Computed values

Compound, Method, Calculated minimum vertical band gap [eV], experiment
hexagonal cadmium(II) telluride, PBE, 0.595, "CdTe (P63mc): band gap = 1.47 eV (film, UV-Vis absorption)"